Simulation summary

compound, space group, case, measured, functional, remark, result
tetragonal ordered Fe2As0.5P0.5, "P4mm, tetragonal", -, -, rev-vdW-DF2, not the ground state; doubtful: it includes the strain energy of another functional's geometry, E_f -0.24 eV/atom
Si2GeN4, P21/m, "(010) surface, 5.9 Å film", -, DFT-HSE06, -, calculated band gap Eg 2.94 eV
monoclinic TiSn2S4Se2, "C2/m, monoclinic", -, -, PBE+D3(BJ), -, calculated band gap Eg 0.00 eV
trigonal BaSr2Nb3O9, "P-3m1, trigonal", -, -, MACE-MPA-0 (machine-learned potential), -, E_f -2.91 eV/atom
monoclinic Pb2ZrTiO6, "Pm, monoclinic", -, -, HSEsol, -, calculated max. energy gap near EF 3.571 eV; calculated HOMO-LUMO energy gap ΔEHL 3.571 eV
monoclinic WMoS3Se, "Pm, monoclinic", "free-standing 2D crystal, 3-layer", -, PBE+D3(BJ), -, cleavage energy Ecl 0.59 J m⁻²
Cu, -, "(111)-oriented slab, approximately 8 Å thick, with Pd on the outermost Cu sites", -, DFT (LDA), -, average DOS within approximately ±0.2 eV of the Fermi level 0.435 states/eV per atom
monoclinic HfVO4, "Pc, monoclinic", -, -, PET-OMat-S (machine-learned potential), -, V/N 10.9 Å3/atom
tetragonal Li4RhH4(001) surface, "I4/m, tetragonal", 8.1-Å-thick slab, -, SevenNet-0 (machine-learned potential), -, surface energy γ 0.45 J m⁻²
PdTe2, Pa-3, "neutral Pd vacancy, 24-atom cell, Te-rich", -, DFT-PBE, doubtful, E_form 0.26 eV
orthorhombic NbW2Mo2(010) surface, "Fmmm, orthorhombic", 6.7-Å-thick slab, -, DFT-PBE, -, work function Φ 4.60 eV
tetragonal BaFe2As2(101) surface, "I4/mmm, tetragonal", 3.7-Å-thick slab, -, DFT-PBEsol, doubtful, surface energy γ 1.28 J m⁻²
orthorhombic ordered NbAs0.5P0.5(100) surface, "Imm2, orthorhombic", 5.0-Å-thick slab, -, DFT-PBEsol, -, average DOS within approximately ±0.2 eV of the Fermi level 0.801 states/eV per atom
monoclinic ordered Mg0.5Zn0.5O, "Cm, monoclinic", "neutral magnesium monovacancy (site 1 of 3), vs. pure elements, 24 atoms/cell", -, SevenNet-l3i5+D3(BJ) (machine-learned potential), -, E_form 8.35 eV
rhombohedral ordered InP0.4As0.6(11-20) surface, "R3m, rhombohedral", 4.3-Å-thick slab, -, DFT-PBE, -, electron affinity 3.57 eV
ZnSe(110) surface, -, 6.1-Å-thick slab, "electron affinity 4.12 eV ((110) face, photoemission ionisation energy minus band gap)", HSE06@PBE, -, electron affinity 3.54 eV
rock-salt AgCl, Fm-3m, "(001) surface, 5.6 Å film", -, DFT-PBEsol, doubtful: it includes the strain energy of another functional's geometry, surface energy γ 0.22 J m⁻²
monoclinic RbH2CdOI3, "Cc, monoclinic", -, "density 3.9 g/cm³ (single crystal, measured density)", DFT-PBEsol, -, lattice parameter a 10.89 angstrom; unit cell dimension b 10.25 angstrom; lattice constant c 8.556 angstrom; calculated density 4.150 g/cm³; nearest-neighbor distance averaged over all atoms 2.099 angstrom; lattice parameter β (conventional cell) 90.40 °
CoNi3Si8, Pm-3m, "Fe substituting for Ni, 1 in 12", -, DFT-PBEsol, -, lattice parameter a 5.350 angstrom; average distance from the dopant site to its 8 nearest neighbors 2.292 angstrom; change in cell volume per atom -0.347 %
trigonal TiSnS3Se, "P3m1, trigonal", "neutral sulfur monovacancy (site 1 of 3), vs. pure elements, 24 atoms/cell", -, MACE-MPA-0+D3(BJ) (machine-learned potential), -, E_form 2.40 eV
trigonal TiMoSSe3, "P3m1, trigonal", "neutral titanium monovacancy (next to 6 Se), periodic cell with 36 atoms", -, vdW-DF-cx, -, average DOS within approximately ±0.4 eV of the Fermi level 0.291 states/eV per atom
rhombohedral NbV2MoO6, "R3, rhombohedral", -, -, DFT-PBEsol, "doubtful: the moment doesn't fit the electron count, so bands are partly filled on this k-mesh", largest local spin magnetic moment μ_spin 1.592 Bohr magnetons
hexagonal Li3N, "P6/mmm, hexagonal", -, band gap 2.2 eV (300 K), HSEsol, -, calculated max. energy gap near EF 2.019 eV; calculated HOMO-LUMO energy gap ΔEHL 2.019 eV
rhombohedral NaInO2(10-10) surface, "R-3m, rhombohedral", 3.8-Å-thick slab, -, WC, -, work function Φ 5.10 eV
Zn2HfO4, Fd-3m, -, -, DFT-PBEsol, -, effective mass of electrons 0.33 mₑ
alpha-Si3N4, P31c, -, formation enthalpy -850.9 kJ/mol (α), DFT-PBE, doubtful: it includes the strain energy of another functional's geometry, E_f -0.99 eV/atom
trigonal InAl3N3As, "P3m1, trigonal", "neutral arsenic-on-nitrogen antisite (next to 1 Al), biaxial ε∥ = +3%, (0001) plane in the ordered lattice's basis, cell size 32 atoms, μi at pure-element values", -, DFT-PBEsol, -, E_form 2.40 eV
trigonal WSSe, "P-3m1, trigonal", "free-standing 2D crystal, 1L", -, DFT (LDA), doubtful, ionisation energy 5.74 eV
Hf4TiN5, I4/mmm, "(110) surface, 6.7 Å film", -, DFT-PBEsol, -, average DOS within approximately ±0.2 eV of the Fermi level 0.363 states/eV per atom
rhombohedral BiSbTe3, "R3m, rhombohedral", -, -, r²SCAN+D3(BJ), -, lattice parameter a 4.337 angstrom; lattice constant c 31.13 angstrom; calculated density 7.009 g/cm³; nearest-neighbor distance averaged over all atoms 3.059 angstrom; average interlayer spacing 10.38 angstrom
tetragonal SiGe2N4, "I-42d, tetragonal", "neutral silicon monovacancy, periodic cell with 28 atoms", -, DFT (LDA), -, total spin magnetic moment of the cell 4 Bohr magnetons; largest local spin magnetic moment μ_spin 0.684 Bohr magnetons
monoclinic ordered Ga0.25Al0.75N, "Pm, monoclinic", "oxygen atom occupying a nitrogen lattice site (site 1 of 4), 1 in every 16 substituted", -, PBEsol+D3(BJ), doubtful: it includes the strain energy of another functional's geometry, ΔE_sub 0.03 eV